Computed values

Within GGA-PBE, BiFeS3 in R3m (at 8 GPa) (remark: doubtful) is found to have a magnetic moment of 0.30 μB per atom.
Ba3In2O3Te3 in Imm2 was studied in r²SCAN, where its theoretical energy band gap equals 0.00 eV.
Within HSE06+D3(BJ)-ATM, TiVO$_{4}$ in Pmn2$_{1}$ is found to have a magnetic moment of 0.17 μB per atom.
anti-ThCr2Si2-type Er2BiO2 in I4/mmm (at 12 GPa) was studied in rSCAN, where its magnetic moment equals 1.17 μB per atom.
Ti$_{2}$CuAl in Cmmm (+3.6% uniaxial deformation along [100]) was studied in EAM (force field), where its strain energy E$_{s}$ equals 3.929 meV per atom and its σ (uniaxial, tension positive) equals 1.605 GPa.
As measured, unstrained ZrOS (P213) has a volume of 15.40 Å³/atom (diffraction). PbFCl-type zirconium oxysulfide (-0.75% isotropic strain within the (001) plane) was studied in DFT-LDA, where its cell volume per atom equals 13.0 Å³ per atom.
Within MACE-MPA-0 (machine-learned potential), BaSrHfTiO$_{6}$ in F$\bar{4}$3m is found to have a cell volume per atom of 13.6 Å³ per atom.
Mg$_{2}$Cu$_{3}$O$_{5}$ in R3m was studied in MACE-MPA-0 (machine-learned potential), where its frequency of the lowest Γ-point optical mode (negative values denote imaginary frequencies) equals 38.90 1/cm.
In experiments on CdZn3O4 (alloy, P63mc), the band gap is 2.46 eV (film, near-band-edge luminescence). Within HSE06@PBE, CdZn$_{3}$O$_{4}$ in Cm ((001) biaxial strain, ε$_{∥}$ = +2.25%, ε$_{⊥}$ = 0) is found to have a theoretical minimum direct band gap of 1.803 eV.
TiMoN$_{2}$ in R$\bar{3}$m was studied in GGA-PBE, where its theoretical energy band gap equals 0.00 eV.
Within PBE+U, Ba$_{2}$LaMn$_{4}$O$_{8}$ in Cmmm is found to have an a-axis lattice constant of 4.154 Å, a unit-cell edge length b of 28.00 Å and a length of lattice vector c of 4.034 Å.
Within GGA-PBE, SiPb in I$\bar{4}$m2 (same cell size and shape as SiSn) is found to have an average distance from each atom to its closest neighbor of 2.797 Å and an average nearest-neighbor distance at the 6-coordinate Pb site of 2.872 Å.
A two-dimensional (2D) nanosheet of ferrous sulfide (FeS) was studied in MS2, where its DOS within ~0.2 eV of E$_{F}$ equals 0.478 states/eV per atom.
CsCl-type LaAg in Pm-3m was studied in DFT-LDA (remark: without LO-TO splitting), where its highest-frequency Γ mode without LO–TO splitting equals 107 1/cm.
Experimentally, AuBr (P42/ncm) has a = 4.296, c = 12.146 Å (diffraction). Experimentally, AuBr (tetragonal) has a density of 8.2 g/cm³ (298 K). AuBr in P42/ncm was studied in PBE+D3(BJ), where its density ρ equals 8.341 g cm⁻³ and its a-axis lattice constant equals 4.209 Å.
InAlO3 in P63/mmc was studied in GGA-PBE, where its density ρ equals 5.603 g cm⁻³, its average distance from each atom to its closest neighbor equals 1.958 Å, its a-axis lattice constant equals 3.286 Å, its length of lattice vector c equals 12.03 Å and its average distance from the O site to its first coordination shell equals 2.061 Å.